Formula  Space group  Functional  Result  experiment
NbLaBa2O6  C2/m  r2SCAN  cell volume per atom 16.2 Å³/atom  volume = 16.10 Å³/atom (diffraction)
Ru4Co2Ta3B6  P1  r2SCAN  net magnetization 0.03 μB/atom  -